{"compound": "(001)-oriented rock-salt CdO surface", "system": "film 7.2 angstroms in thickness", "method": "SevenNet-0 (machine-learned potential)", "surface energy [J/m^2]": 0.53, "experimental value": "CdO (Fm-3m): mean surface energy = 0.5 J/m² (rough surface enthalpy from heat of dissolution of powder, heat of solution calorimetry)"}
{"compound": "Ru2Ir5Co5", "space_group": "P3m1, #156", "method": "r²SCAN", "density of states within about 0.4 eV of the Fermi energy [states/eV per atom]": 0.971, "degree of spin polarisation around EF [%]": -5.72, "largest local magnetic moment (spin contribution) [μ_B]": 2.056}
{"compound": "MoSSe", "space_group": "Pnma, #62", "method": "DFT-LDA", "calculated max. energy gap near EF [eV]": 0.833, "calculated E_gap (HOMO-LUMO) [eV]": 0.833, "experimental value": "MoSSe (P3m1): optical gap = 1.78 eV (film, 1 layer, 0 K, photoluminescence of the neutral exciton)"}
{"compound": "TiMo", "system": "(010) film, ~9 Å thick ({110} of the parent cubic lattice), outermost Ti replaced by Nb", "method": "GGA-PBEsol", "density of states within about 0.2 eV of the Fermi energy [states/eV per atom]": 0.965}